Computed values

Formula & Space group & Method & Remark & Volume [Å³ per atom] & experiment \\
\hline
HfAu5Zn4 & P4/mmm & SevenNet-l3i5 (machine-learned potential) & - & 16.8 & - \\
LiYS$_{2}$ & I4$_{1}$/amd & r2SCAN+rVV10 & - & 20.3 & - \\
PdNb$_{2}$Te$_{6}$ & C2/m & rVV10 & - & 28.2 & - \\
Hg2Zn3Se2Te3 & R3m & PET-OMAD-S (machine-learned potential) & - & 28.2 & - \\
ordered Hg$_{0.5}$Zn$_{0.5}$S & Pna2$_{1}$ & HSE06 & - & 22.7 & - \\
Cu$_{3}$NiTe$_{4}$ & P-43m & TM & - & 22.2 & - \\
TiCoAl5 & P4/mmm & GGA-PBEsol & - & 15.0 & - \\
lithium hexafluoroantimonate & R-3 & r²SCAN & doubtful & 12.7 & - \\
PdCuBr$_{6}$ & C2/m & rVV10 & - & 27.5 & - \\
BaMg$_{2}$O$_{3}$ & Immm & r²SCAN & - & 13.2 & - \\
Sc6InGaAl4N12 & Cm & MACE-MPA-0 (machine-learned potential) & - & 13.0 & - \\
CsH$_{2}$N & P2$_{1}$/m & GGA-PBEsol & - & 17.1 & - \\
Hf$_{3}$S$_{3}$Se$_{2}$Te & R3 & rVV10 & - & 25.4 & - \\
Y4CuAg3Se8 & P3m1 & r²SCAN & - & 25.5 & - \\
Sr$_{3}$Zn$_{3}$Ga & P-1 & GGA-PBEsol & - & 26.8 & - \\
Ca2NH & Fd-3m & HSE06 & - & 16.0 & volume = 16.28 Å³/atom (293 K, diffraction) \\
In$_{2}$GaP$_{2}$As & Cm & GGA-PBEsol & - & 24.4 & - \\
Ti$_{2}$WCo$_{3}$Al$_{3}$ & Amm2 & r²SCAN & - & 13.6 & - \\
SrCuInSe$_{3}$ & P2$_{1}$/m & GGA-PBEsol & - & 23.9 & - \\
Mn3FeC4 & Pmm2 & r²SCAN & - & 10.0 & - \\
CsRbK2Pd2Te4 & C2 & MACE-MPA-0 (machine-learned potential) & - & 36.3 & - \\
Hg$_{2}$Mg$_{3}$Se$_{3}$Te$_{2}$ & Cm & GGA-PBEsol & - & 29.7 & - \\
CoV2Se4 & C2/m & GGA-PBEsol & - & 16.0 & - \\
AlGa$_{3}$AsSb$_{3}$ & Cm & r²SCAN & - & 27.5 & - \\